Computed values

Compound & Space group & System & Theory & Remark & Result & experiment \\
\hline
rock-salt CdS & Fm-3m & +1% biaxial strain in the (110) plane, other dimensions held & MACE-MPA-0 (machine-learned potential) & without LO-TO splitting & highest phonon wavenumber at q = 0 (without LO–TO splitting) 114 cm⁻¹ & CdS (F-43m): highest zone-centre phonon = 246 cm⁻¹ (film, 4.1 nm, 100 K, in situ resonant Raman) \\
wurtzite ZnSe & - & -1% biaxial strain in the (11-20) plane & PET-OMat-S (machine-learned potential) & - & isotropic average of the lattice thermal conductivity tensor at 300 K 14.54 W/m-K; basal-plane (⊥ c) lattice thermal conductivity at T = 300 K 14.23 W/m-K; c-axis lattice thermal conductivity at 300 K 15.14 W/m-K; lattice thermal conductivity (κ$_{xx}$ + κ$_{yy}$ + κ$_{zz}$)/3 at 300 K with one isotope per element 15.21 W/m-K & unstrained ZnSe (F-43m): thermal conductivity = 0.19 W/(cm K) (298 K), thermal conductivity = 18 W/(m K) (300 K, CVD material); unstrained ZnSe (cubic, F-43m): thermal conductivity = 18 W/(m K) (single crystal) \\
Sc$_2$AlN & P6$_3$/mmc & - & r2SCAN+rVV10 & - & mean atomic volume 16.1 Å^3/atom & - \\
ScAuAg & I4mm & -2% uniaxial strain along [110] & DFT (r2SCAN) & - & electronic density of states near the Fermi level (within about 0.2 eV) 0.341 states/eV per atom; Fermi velocity averaged over the Fermi surface 5.795 10⁵ m/s; E(ε) − E(0) 4.242 meV atom⁻¹; uniaxial stress (+ tensile, − compressive) -3.742 GPa & - \\
HfGe$_3$S$_2$Se$_6$ & Pm & - & DFT (LDA) & - & mean atomic volume 21.7 Å^3/atom & - \\
ordered Sn$_{0.1}$Ge$_{0.9}$ & I-4m2 & - & GFN1-xTB (tight binding) & - & mean atomic volume 25.1 Å^3/atom & - \\
Sb$_2$STe$_2$ & C2/m & - & r2SCAN+D3(BJ) & - & mean atomic volume 29.8 Å^3/atom & - \\
Ta3Mo & Immm & - & EAM (force field) & without LO-TO splitting & highest phonon wavenumber at q = 0 (without LO–TO splitting) 199 cm⁻¹ & - \\
Cd$_2$Zn$_2$SeTe$_3$ & R3m & - & DFT (LDA) & - & mean atomic volume 29.0 Å^3/atom & - \\
LiCaRuGa$_3$ & R3m & +0.75% biaxial strain in the (0001) plane & DFT (r2SCAN) & - & minimum optical phonon frequency ω$_{min}$ at the Γ point (imaginary modes negative) 113.9 cm⁻¹ & - \\
La$_2$ZnNiO$_6$ & R-3 & - & hybrid DFT (HSE06) & - & calculated band gap 2.31 eV & - \\
Cd$_4$SO$_3$ & P6$_3$mc & - & PET-MAD-S 1.6 (machine-learned potential) & - & G$_{VRH}$ 12.63 GPa; polycrystalline Young's modulus (Hill) 36.24 GPa; C$_{11}$ 108.3 GPa; C$_{12}$ 85.47 GPa; C$_{13}$ 82.79 GPa; C$_{33}$ 109.1 GPa & - \\